First-principles data

| compound | space group | system | method | remark | result | experimental value |
|---|---|---|---|---|---|---|
| AlBiHgTe<sub>4</sub> | I-4 | - | PBEsol+D3(BJ) | doubtful: it includes the strain energy of another functional's geometry | heat of formation -0.09 eV per atom | - |
| Ti<sub>2</sub>NBr | P-6m2 | - | DFT (PBE) | - | average DOS within approximately ±0.2 eV of the Fermi level 0.654 states/eV per atom; mean magnitude of the group velocity on the Fermi surface 2.830 10⁵ m/s; modulus of rigidity (Hill average) 77.23 GPa; E<sub>Hill</sub> 191.8 GPa; elastic tensor component C<sub>11</sub> 269.1 GPa; elastic tensor component C<sub>12</sub> 71.77 GPa | - |
| hexagonal GeO<sub>2</sub> | - | - | DFT (PBE) | - | total energy with respect to the P41212 structure -0.47 meV atom⁻¹ | - |
| MoHfN<sub>2</sub> | P-3m1 | - | r2SCAN+rVV10 | doubtful | average DOS within approximately ±0.2 eV of the Fermi level 0.266 states/eV per atom | - |
| MoReSe4 | P-6m2 | - | vdW-DF-cx | doubtful: it includes the strain energy of another functional's geometry | heat of formation -0.39 eV per atom | - |
| In<sub>2</sub>SnSe<sub>4</sub> | - | atomically thin sheet | HSE06 hybrid DFT | - | calculated energy gap 0.00 eV | - |
| SrZnSeTe | R3m | - | DFT (PBE) | - | atomic volume 28.4 Å³/atom | - |
| Sc<sub>2</sub>YLaO<sub>6</sub> | P-3m1 | -0.5% biaxial strain in the (0001) plane | r2SCAN meta-GGA | - | atomic volume 14.3 Å³/atom | - |
| Ni<sub>2</sub>Hf | I4/mmm | - | DFT (PBE) | - | atomic volume 14.1 Å³/atom | Ni2Hf (Fd-3m): volume 13.72 Å³/atom (diffraction) |
| HfTiO4 | Pmmm | +1.5% uniaxial strain along [010] | r2SCAN meta-GGA | - | lattice parameter a 3.083 Å; lattice constant b 6.749 Å; c lattice constant 6.692 Å; ρ 6.924 g/cm³; mean nearest-neighbor separation 2.008 Å; shortest center-to-vertex distance in the O coordination polyhedron 1.991 Å | unstrained HfTiO4 (Pbcn): density 7.21 g/cm³ |
| Hf4ZrNbN6 | P3m1 | +3% biaxial strain in the (0001) plane, other dimensions held | SCAN | - | average DOS within approximately ±0.4 eV of the Fermi level 0.326 states/eV per atom | - |
| ordered W<sub>0.5</sub>Mo<sub>0.5</sub>O<sub>3</sub> | Pmm2 | - | DFT (PBEsol) | - | lattice parameter a 3.770 Å; lattice constant b 7.498 Å; c lattice constant 3.945 Å; ρ 5.597 g/cm³; mean nearest-neighbor separation 1.820 Å | - |
| SnHgNd<sub>2</sub>O<sub>6</sub> | P4/mmm | - | DFT (PBEsol) | - | atomic volume 14.3 Å³/atom | - |
| BaBrI | F-43m | at 8 GPa | rVV10 | - | atomic volume 35.6 Å³/atom | - |
| MnLi | Pm-3m | - | PW91 | doubtful | average DOS within approximately ±0.4 eV of the Fermi level 1.033 states/eV per atom | - |
| ordered Cd<sub>0.5</sub>Hg<sub>0.5</sub>Te | P3m1 | P3m1 order with 25% unlike pairs | DFT (PBE) | - | atomic volume 36.6 Å³/atom | - |
| NbHf<sub>2</sub>Sr<sub>3</sub>O<sub>9</sub> | P4/mmm | - | DFT (PBEsol) | - | average DOS within approximately ±0.4 eV of the Fermi level 0.153 states/eV per atom | - |
| Ga2InAlSb4 | P3m1 | - | DFT (PBEsol) | - | calculated energy gap 0.00 eV | - |
| WN | P63mc | - | DFT (PBE) | - | heat of formation -0.38 eV per atom | WN (phase not stated): formation enthalpy -24 kJ/mol, or -0.124 eV/atom |
| VHf<sub>3</sub>CN<sub>3</sub> | Amm2 | no spin | DFT (PBE) | - | atomic volume 11.2 Å³/atom | - |
| W<sub>3</sub>Ti | R-3m | - | DFT (PBEsol) | - | ρ 15.97 g/cm³; mean nearest-neighbor separation 2.718 Å; lattice parameter a 8.863 Å; c lattice constant 2.747 Å; ⟨d<sub>NN</sub>⟩ (W site, 8-fold coordination) 2.725 Å | - |
| TiCu<sub>4</sub>S<sub>4</sub> | I-42m | at 5 GPa | DFT (PBEsol) | - | atomic volume 15.9 Å³/atom | - |
| ordered PdSe<sub>0.5</sub>Te<sub>0.5</sub> | - | atomically thin sheet, on the lattice of Mn2SeTe | DFT (PBEsol) | - | average DOS within approximately ±0.2 eV of the Fermi level 0.880 states/eV per atom | - |
| AlInPSb | P3m1 | +1.5% biaxial strain in the (11-20) plane | DFT (PBEsol) | - | lattice parameter a 4.285 Å; c lattice constant 7.072 Å; ρ 4.404 g/cm³; mean nearest-neighbor separation 2.507 Å; shortest center-to-vertex distance in the Sb coordination polyhedron 2.647 Å; longest center-to-vertex distance in the Sb coordination polyhedron 2.847 Å | - |